First-principles data

Task: estimate the PBEsol result for tetragonal Fe4AlSi3 (#123).
Answer: mean atomic volume 10 Å3/atom

Experiment gives PdTe (P63/mmc) a volume of 21.17 Å³/atom (diffraction).
Q: What does rSCAN give for PdTe (F-43m)?
A: The mean atomic volume is 27 Å3/atom.

Q: What does PBEsol give for ZrAl3-type Pd3In (I4/mmm) (+1.5% uniaxial strain along [001])?
A: The E_strained − E_unstrained is 0.697 meV/atom and the uniaxial tensile stress (negative in compression) is 1.029 GPa.

Task: estimate the SCAN+rVV10 result for monoclinic K2YAsO4 (#10) (remark: doubtful: it includes the strain energy of another functional's geometry).
Answer: ΔH_f -2.2 eV atom⁻¹

Task: estimate the PBEsol result for trigonal RbMgCrCl6 (#149) (ferromagnetic order).
Answer: maximum local spin moment 2.825 μB

Q: What does LMBJ give for Ag2CdCl4 (C2/m) (remark: doubtful)?
A: The hole effective mass (harmonic mean over directions) is 3.402 m₀.

Q: What does DD-r²SCANH give for hexagonal SrZnOTe (#186)?
A: The calculated band gap is 3.4 eV.

Q: What does rSCAN give for tetragonal Cs2ScCl5 (#123)?
A: The calculated direct band gap is 4.019 eV.

Task: estimate the LDA result for orthorhombic FeNiB2 (#74).
Answer: net spin moment 0.2 μB per atom

Q: What does MACE-MPA-0 (machine-learned potential) give for tetragonal UMo4Al8 (#139) (remark: without LO-TO splitting)?
A: The maximum zone-center phonon frequency (no LO-TO splitting) is 312 1/cm.

Q: What does PBEsol give for tetragonal Fe14CoNi (#139)?
A: The net spin moment is 2.2 μB per atom.

Q: What does r²SCAN+rVV10 give for Li2GeI4 (I4/mmm)?
A: The mass per unit volume is 3.990 g/cm3, the mean nearest-neighbour (NN) spacing is 2.742 Å, the unit-cell parameter a is 5.815 Å, the length of lattice vector c is 14.63 Å and the avg. NN distance at the I site (2 neighbors) is 2.835 Å.

Q: What does LDA give for cubic CaLi (#221)?
A: The ΔH_f is 0.0 eV atom⁻¹.

Task: estimate the PBEsol result for orthorhombic ThTlCuSe3 (#63).
Answer: ΔH_f -1.0 eV atom⁻¹

Task: estimate the SevenNet-0 (machine-learned potential) result for monoclinic WP4 (#15).
Answer: incompressibility 113 GPa

Task: estimate the DD-PBE0 result for triclinic AlAu3O6 (#2).
Answer: calculated band gap 2.0 eV